Formula  Space group  Case  measured  Method  Remark  Result
NaLiSe  P4/nmm  -  -  DFT (PBEsol)  -  total (electronic + ionic) dielectric constant 8
KLi3GeO4  P-1, No. 2  -1.5% biaxial strain in the (001) plane  -  PBE+D3  doubtful: it includes the strain energy of another functional's geometry  strain energy E_s -9.840 meV/atom
PbAs2Se2Te2  R-3m, No. 166  -  -  r²SCAN+rVV10  -  Voigt–Reuss–Hill shear modulus 23.90 GPa; VRH-averaged elastic modulus E 59.09 GPa; elastic stiffness c11 95.43 GPa; elastic stiffness c12 22.40 GPa; elastic stiffness c13 21.96 GPa
SnCSi2O8  P3m1  at 6 GPa  -  HSE06@PBE  -  calculated band gap 5.1 eV
tantalum niobium nitride TaNb2N3  Pmn2_1, No. 31  +1.6% biaxial strain in the (001) plane  -  DFT (PBEsol)  -  density of states within about 0.4 eV of the Fermi energy 0.101 states/eV per atom
YAl2N3  P-3m1  -  -  optB88-vdW  doubtful: it includes the strain energy of another functional's geometry  formation enthalpy -1.4 eV atom⁻¹
cubic PbZrO3  -  -  -  TASK  -  average electron effective mass 0.33 m0
magnesium zinc oxide Mg3Zn2O5  R-3m, No. 166  at 4 GPa  -  DFT-LDA  -  calculated band gap 2.5 eV
orthorhombic perovskite LaScO3  -  -  band gap = 6.0 eV (onset of optical conductivity)  HSEsol  -  calculated band gap 5.8 eV
scandium indium nitride Sc4InN5  R-3m, No. 166  +0.75% biaxial strain in the (0001) plane  -  PET-OMAD-S (machine-learned potential)  -  strain energy E_s 1.823 meV/atom; average in-plane stress (σ_xx + σ_yy)/2 (tensile > 0) 3.371 GPa
B2 RuHf  Pm-3m, No. 221  -  -  DFT (PBEsol)  without LO-TO splitting  maximum zone-center phonon frequency (no LO-TO splitting) 172 cm^-1
15R-SiC  -  -  SiC (P3m1): volume = 10.34 Å³/atom (diffraction)  DFT (PBEsol)  -  V/N 10 A^3/atom
strontium titanium niobium oxide Sr2TiNbO6  P4/mmm, No. 123  -1.5% biaxial strain in the (001) plane  -  revTPSS  -  density of states within about 0.2 eV of the Fermi energy 0.205 states/eV per atom
gallium aluminum antimonide Ga5AlSb6  Cm, No. 8  -  -  PET-OMat-S (machine-learned potential)  -  Debye temperature from elastic wave velocities 247.2 K
hexagonal-diamond Ge  P6_3/mmc, No. 194  -  highest zone-centre phonon = 299 cm⁻¹ (4-layer polytype, powder, Raman)  r2SCAN meta-GGA  without LO-TO splitting  maximum zone-center phonon frequency (no LO-TO splitting) 299 cm^-1
lead zinc mercury telluride PbZnHgTe3  Imm2, No. 44  -  -  PET-OMat-S (machine-learned potential)  -  V/N 38 A^3/atom
ε-TiH2  -  -  -  SevenNet-0 (machine-learned potential)  -  energy difference ΔE with respect to the fluorite structure 0.00 meV/atom
TaW3Se5Te3  Pm, No. 6  +1.5% uniaxial strain along [100], other dimensions held  -  PBE+D3(BJ)  doubtful: the cell may not be fully relaxed  density of states within about 0.4 eV of the Fermi energy 0.299 states/eV per atom; strain energy E_s 2.669 meV/atom; axial stress under uniaxial loading (tensile positive) 2.271 GPa
intermetallic MgBi  P-6m2, No. 187  +1% biaxial strain in the (0001) plane  -  DFT (PBEsol)  -  lattice parameter a 3.683 Å; c-axis length 4.604 Å; volumetric mass density 7.162 g/cm³; mean nearest-neighbour distance 3.134 Å; shortest bond length from Bi to its first coordination sphere 3.134 Å; maximum first-shell Bi–neighbour separation r_max 3.134 Å
stannite-type Cu2MnSnS4  -  -  ordered moment = 4.28 μB (for Mn, at 2 K, by neutron diffraction, on a single crystal)  DFT (PBE)  -  density of states within about 0.2 eV of the Fermi energy 0.116 states/eV per atom; spin polarization around the Fermi energy 18.26 %; maximum atom-resolved spin moment 4.114 Bohr magnetons
ScGaSb2  P3m1  on the lattice of AlGaSb2  -  DFT-LDA  without LO-TO splitting  maximum zone-center phonon frequency (no LO-TO splitting) 269 cm^-1
zinc-blende SiGe  -  +0.5% biaxial strain in the (001) plane  -  DFT (PBE)  -  V/N 22 A^3/atom
Sn2Sb2Se5  Cm, No. 8  +1.6% biaxial strain in the (001) plane  -  DFT (PBEsol)  -  lattice parameter a 13.21 Å; cell length b 5.904 Å; c-axis length 9.286 Å; volumetric mass density 5.765 g/cm³; mean nearest-neighbour distance 2.767 Å; shortest bond length from Se to its first coordination sphere 2.718 Å
Pb3Si5  Cm  -  -  PET-MAD-S 1.6 (machine-learned potential)  -  min. optical phonon freq. at Γ (imag. as negative) 36.11 cm^-1
indium gallium aluminum nitride In2GaAlN4  P3m1, No. 156  -  -  DFT (PBE)  -  lattice parameter a 3.366 Å; c-axis length 11.06 Å; volumetric mass density 5.850 g/cm³; mean nearest-neighbour distance 1.992 Å
copper cobalt oxide CuCo2O4  Fd-3m, No. 227  +1.6% biaxial strain in the (001) plane  -  DFT (PBE)  doubtful  density of states within about 0.4 eV of the Fermi energy 0.616 states/eV per atom; spin polarization around the Fermi energy -44.68 %
tantalum niobium vanadium nitride Ta2Nb2V3N7  C2/m, No. 12  +2.4% biaxial strain in the (001) plane  -  r2SCAN meta-GGA  -  density of states within about 0.4 eV of the Fermi energy 0.549 states/eV per atom; strain energy E_s 12.77 meV/atom; average in-plane stress (σ_xx + σ_yy)/2 (tensile > 0) 8.409 GPa
Mg3CdZn2Se6  P3m1  +2.25% shear strain between [1-100] and [0001]  -  DFT (PBE)  -  calculated minimum vertical band gap 1.210 eV
Mo3SSe3Te2  -  sheet  -  HSE06@PBE  -  calculated band gap 1.9 eV
FeBr3  R-3  +2.4% biaxial strain in the (0001) plane  -  HSE03  -  calculated band gap 1.9 eV
GeS  -  nanosheet, -1.5% biaxial strain in its plane  -  DFT (PBEsol)  -  E_vac − E_CBM 3.5 eV
CuO  P42/mmc  -  CuO (tenorite, C2/c): density = 6.509 g/cm³ (299 K, X-ray density)  DFT (PBE)  -  lattice parameter a 2.944 Å; c-axis length 5.160 Å; volumetric mass density 5.907 g/cm³; mean nearest-neighbour distance 1.957 Å